compound, symmetry, case, observed, theory, remark, result
Sc3IrRh2Ga3, P-62m, -, -, r²SCAN, doubtful, density of states within about 0.2 eV of the Fermi level 0.573 states/eV per atom
TiHfW2N4, Pmm2, -, -, HSE, doubtful: it includes the strain energy of another functional's geometry, formation energy -0.91 eV/atom
MnO, Cmc21, -1% biaxial strain in the (001) plane, unstrained MnO (Fm-3m): volume 10.96 Å³/atom (diffraction), r2SCAN+rVV10, -, volume 12.6 Å³/atom
ScTiFe2Re2, Imm2, -, -, r2SCAN+rVV10, doubtful, net magnetic moment 0.69 μB/atom
ScGaAl2N4, Pmm2, "(001) biaxial strain, ε = +4.5%", -, vdW-DF2, -, "energy relative to the unstrained cell 29.25 meV/atom; mean in-plane stress, positive in tension 8.025 GPa"
KCd2InTe2Se2, Fmm2, -, -, MS1, -, mean electron effective mass 0.13 m_e
C54 RuAl2, -, "under biaxial strain of -3% in the (001) plane, other dimensions fixed", -, N12-SX, -, "calculated smallest direct gap 1.965 eV; energy relative to the unstrained cell 40.86 meV/atom; mean in-plane stress, positive in tension -16.91 GPa"
Rb2AuF, R-3m, -, -, vdW-DF2, -, calculated smallest direct gap 2.794 eV